Computed values

Task: estimate the r2SCAN+SOC result for the TaW2Mo(1 1 0) surface in #225 (9.0-Å-thick slab).
Answer: γ_surf 3.25 J/m2

Task: estimate the DFT-PBEsol result for Te substituting for Br (next to 2 Lu) in a sheet of LuScS2Br2 (1 in 12).
Answer: substitution energy E_sub 3.00 eV

Task: estimate the PBEsol+D3(BJ) result for ordered AlAs0.875Sb0.125 in #8.
Answer: calculated width of the largest electronic gap close to EF 0.981 eV and calculated gap between the highest occupied and lowest unoccupied levels 0.981 eV

Q: What does DFT (r2SCAN) give for zinc selenite in #62?
A: The lattice parameter along the a axis is 5.929 Å, the b lattice parameter is 7.660 Å and the lattice parameter c is 5.046 Å.
Measurements on it find a = 5.921, b = 7.665, c = 5.038 Å (295 K, powder XRD, on the paper's own axes).

Q: What does DFT (r2SCAN) give for the Pt6Cu5Sb(0 0 1) surface in #71 (11.9-Å-thick slab)?
A: The calculated Eg is 0.00 eV.

Q: What does DFT-PBEsol give for a La dopant on a Nb site in L12 NbRu3 in #221 (1 in every 8 substituted)?
A: The DOS within ~0.4 eV of EF is 1.132 states/eV per atom.

Q: What does BLYP+D3 give for BiSbSe3 in Cm (remark: doubtful: it includes the strain energy of another functional's geometry)?
A: The enthalpy of formation is -0.31 eV per atom.

Task: estimate the vdW-DF-cx result for a Pb dopant on a Ta site in Ta2Sn in #139 (1 in every 18 substituted) (remark: doubtful: it includes the strain energy of another functional's geometry).
Answer: substitution energy E_sub 2.44 eV

Task: estimate the r2SCAN+D4 result for a Se dopant on a Si site in magnesium metasilicate post-perovskite (dopant: Se, 25%).
Answer: calculated width of the largest electronic gap close to EF 2.319 eV and calculated gap between the highest occupied and lowest unoccupied levels 2.319 eV
Measurements on undoped MgSiO3 (enstatite, Pbca) find a band gap of 8.8 eV (300 K, normal-incidence specular reflectance).

Task: estimate the DFT-PBEsol result for Hf substituting for Sc (11-fold site) in Sc6RuTe2 in P31m (1 in 18).
Answer: substitution energy E_sub 0.68 eV

Task: estimate the DFT (r2SCAN) result for the manganese gallate(1 1 0) surface in #12 (5.7-Å-thick slab) (remark: not the ground state).
Answer: ionization potential 4.66 eV

Task: estimate the DFT (r2SCAN) result for Ga8AsN7 in #225 (remark: doubtful: the cell and its end members may not have kept one structure).
Answer: ΔE_mix vs. Fm-3m GaN and Fm-3m GaAs 296.5 meV atom⁻¹

Task: estimate the DFT (r2SCAN) result for the stannite copper cadmium germanium sulfide(1 0 0) surface (10.9-Å-thick slab).
Answer: electron affinity (EA) 5.00 eV

Q: What does LDA+U give for a 2D sheet of NiV2F12 in #2 (thickness 1 layer)?
A: The ionization potential is 9.24 eV.

Task: estimate the DFT-PBEsol result for a neutral Rh self-interstitial in hcp rhodium in #194 (supercell size: 36 atoms, reference: pure elements) (remark: doubtful).
Answer: formation energy E_f 7.66 eV

Task: estimate the hybrid DFT (HSE06) result for the GeSi2(0 0 1) surface in #141 (12.4 Å layer with hydrogen surface passivation).
Answer: electron affinity (EA) 3.66 eV

Task: estimate the HSE12 result for CaIn2Ga2 in I4/mmm.
Answer: DOS within ~0.4 eV of EF 0.221 states/eV per atom

Task: estimate the HISS result for the neutral Pd vacancy (site 2 of 2) in Pd2F5 in #2 (28 atoms per supercell) (remark: doubtful: the result may owe much to the strain of another method's geometry).
Answer: DOS within ~0.4 eV of EF 0.184 states/eV per atom

Task: estimate the DFT (LDA) result for the Ba2SbSnP(1 0 0) surface in #11 (22.1-Å-thick slab).
Answer: electron affinity (EA) 2.67 eV

Q: What does DFT (r2SCAN) give for the Sc2FeC2(0 0 1) surface in #12 (10.8-Å-thick slab)?
A: The average distance from each atom to its closest neighbor is 1.966 Å, the separation of the film's two opposite outermost atomic planes is 9.525 Å and the smallest interatomic separation is 1.759 Å.

Q: What does hybrid DFT (HSE06) give for a vanadium dopant on a Cd site in chalcopyrite cadmium silicon arsenide (1 in every 8 substituted)?
A: The calculated width of the largest electronic gap close to EF is 0.782 eV, the calculated gap between the highest occupied and lowest unoccupied levels is 0.000 eV, the total spin moment ms of the cell is 3 μB and the largest local magnetic moment (spin contribution) is 2.599 μB.
When undoped CdSiAs2 (chalcopyrite, I-42d) is measured, the band gap is 1.6 eV (298 K).

Task: estimate the DFT-PBEsol result for the Pd8Cu(1 1 0) surface in #139 (17.3-Å-thick slab).
Answer: calculated Eg 0.00 eV

Task: estimate the PET-OMat-S (machine-learned potential) result for the (100) surface of Sr2ZnPAs in Cmc21 (4.2 Å film).
Answer: γ_surf 0.71 J/m2

Q: What does PET-OMAD-S (machine-learned potential) give for a neutral Pb-on-Ca antisite (site 1 of 2) in Ca2ZrPbO6 in R3 (40-atom cell, from the pure elements)?
A: The formation energy E_f is 4.45 eV.

Q: What does DFT (r2SCAN) give for ordered Ba0.75Ca0.25Se in #65?
A: The harmonic mean of the directional hole effective masses is 0.499 m_0.

Q: What does hybrid DFT (HSE06) give for the neutral Sb vacancy in ordered AlP0.2Sb0.8 in #82 (40 atoms per supercell) (remark: doubtful: a missing or small moment may come from starting with too little spin, or none)?
A: The calculated gap between the highest occupied and lowest unoccupied levels is 0.000 eV.

Task: estimate the hybrid DFT (HSE06) result for BiAlTe3 in #11.
Answer: calculated Eg 0.57 eV

Q: What does HSE12 give for the YHfNi(1 0 1) surface in #129 (14.6-Å-thick slab)?
A: The DOS within ~0.2 eV of EF is 0.638 states/eV per atom.

Task: estimate the DFT (r2SCAN) result for Ba substituting for Sr (site 2 of 2) in Sr4Hf3ZrO12 in P-1 (1 in 8).
Answer: lattice parameter along the a axis 5.803 Å, b lattice parameter 5.819 Å, lattice parameter c 8.200 Å, mean dopant–neighbour distance over the 8 closest atoms 2.809 Å and per-atom volume change ΔV/V0 0.973 %

Task: estimate the DFT (LDA) result for Pd substituting for Cu in AgCu2PS4 in Pmn21 (25% Pd) (remark: doubtful: the moment doesn't fit the electron count, so bands are partly filled on this k-mesh).
Answer: total spin moment ms of the cell 0.578 μB and largest local magnetic moment (spin contribution) 0.207 μB

Q: What does PBEsol+DMFT give for Co2ZnGe in #123?
A: The largest long-lived d-shell local moment in the paramagnetic state is 0.184 μB and the max. instantaneous d moment is 1.346 μB.

Task: estimate the MS2 result for the neutral Ta vacancy (site 1 of 3) in Ta5NbRu6 in #12 (24 atoms per supercell).
Answer: DOS within ~0.4 eV of EF 0.709 states/eV per atom